Q: What does DFT-PBE give for K₂Ce(PO₄)₂ in I4₁/amd?
A: The lattice parameter a is 6.921 Å and the c-axis length is 17.934 Å.
Measurements on K2Ce(PO4)2 (I41/amd) find a = 7.032, c = 16.68 Å (diffraction).

Q: What does DFT-PBEsol give for Li₂B₄O₇ (LTB) in I4₁cd?
A: The lattice parameter a is 9.468 Å and the c-axis length is 10.551 Å.
In the lab, it shows a = 9.47, c = 10.26 Å (diffraction).

Task: estimate the DFT (r2SCAN) result for Co₂VGa in Fm3̄m.
Answer: lattice parameter a 5.718 Å
Experimentally, it has a = 5.782 Å (diffraction).

Q: What does hybrid DFT (HSE06) give for orthorhombic Ag2SO4 in Fddd?
A: The lattice parameter a is 5.828 Å, the b-axis length is 10.894 Å and the c-axis length is 12.517 Å.
Measurements on it find a = 5.82 Å (oF56, on the paper's own axes).

Task: estimate the RPBE result for Y₂Mo₄O₁₅ in P2₁/c.
Answer: lattice parameter a 7.350 Å, b-axis length 9.761 Å, c-axis length 10.820 Å and unit cell parameter beta 103.87 degrees
Experiment gives it a = 6.811, b = 9.583, c = 10.512 Å (monoclinic, single crystal, 293 K, single-crystal X-ray diffraction, on the paper's own axes).

Task: estimate the optB86b-vdW result for ZnBr₂ (zinc dibromide) in I4₁/acd.
Answer: lattice parameter a 11.223 Å and c-axis length 21.957 Å
In experiments on ZnBr2 (I41/acd), a = 11.434, c = 21.8 Å.

Q: What does RPBE give for C15 ZrCo₂?
A: The lattice parameter a is 6.972 Å.
Experimentally, ZrCo2 (Fd-3m) has a = 6.9 Å (C15).

Q: What does revPBE give for PrPt₂ in Fd3̄m?
A: The lattice parameter a is 7.877 Å.
As measured, it has a = 7.709 Å.

Q: What does optB86b-vdW give for rock-salt potassium chloride?
A: The lattice parameter a is 6.250 Å.
Measurements on it find a = 6.29 Å (face-centered cubic, powder).

Task: estimate the r2SCAN0 result for Na₂Ti₆O₁₃ (sodium hexatitanate) in C2/m.
Answer: lattice parameter a 15.028 Å, b-axis length 3.705 Å, c-axis length 9.132 Å and unit cell parameter beta 98.95 degrees

Task: estimate the r2SCANh result for CaZnOS (calcium zinc oxysulfide) in P6₃mc.
Answer: lattice parameter a 3.751 Å and c-axis length 11.322 Å
Experiment gives it a = 3.757 Å (hexagonal).

Task: estimate the DFT (r2SCAN) result for Cd4As2I3 in Pa-3.
Answer: lattice parameter a 13.140 Å
Experimentally, it has a = 12.993 Å (diffraction).